First-principles data

α-Ti (P6₃/mmc) | MEAM (force field) | cell volume per atom: 17.6 A^3/atom [measured: volume = 17.66 Å³/atom (diffraction)]
TiSiO₄ (F-43m) | PBEsol | electron band mass: 3.62 m_0
AgCuAl₃ (P3m1) | EAM (force field) (remark: without LO-TO splitting) | highest phonon wavenumber at q = 0 (without LO–TO splitting): 288 cm⁻¹
CdTe, -1% uniaxial deformation along [111] | PBE0 | calculated lowest direct band-gap energy E_dir: 2.105 eV [measured: unstrained CdTe (F-43m): band gap = 1.44 eV]
rhombohedral KNbO₃, +1% uniaxial deformation along [0001] | PBEsol | lowest zone-centre optic mode frequency (negative when imaginary): 174.3 cm⁻¹ | direction-averaged lattice contribution to the thermal conductivity at 300 K: 8.007 W/m-K | phonon thermal conductivity κph in the plane normal to c at 300 K: 8.183 W/m-K | c-axis κ_lat at 300 K: 7.656 W/m-K | average lattice thermal conductivity of the isotopically pure crystal at 300 K: 8.053 W/m-K [measured: unstrained KNbO3 (orthorhombic, Amm2): thermal conductivity = 4 W/(m K)]
Ruddlesden-Popper Ba2SnO4 (I4/mmm), -0.8% uniaxial strain along [001] | PBEsol | directionally averaged hole effective mass (harmonic mean): 1.676 m_0 | strain-induced change in total energy: 0.596 meV/atom | σ (uniaxial, tension positive): -1.342 GPa
CSi3 (P3m1) | PBEsol | N(E) within ~0.2 eV of EF: 0.243 states/eV per atom | average Fermi velocity: 5.575 10⁵ m/s | arithmetic mean of the Voigt and Reuss shear moduli: 54.61 GPa | aggregate Young's modulus Y (VRH): 140.3 GPa | C11: 139.9 GPa | C12: 57.45 GPa
YGaN₂ (P3m1) | PBEsol (remark: doubtful) | average ε∞: 7.381 | long-wavelength refractive index n∞ averaged over polarisation directions: 2.717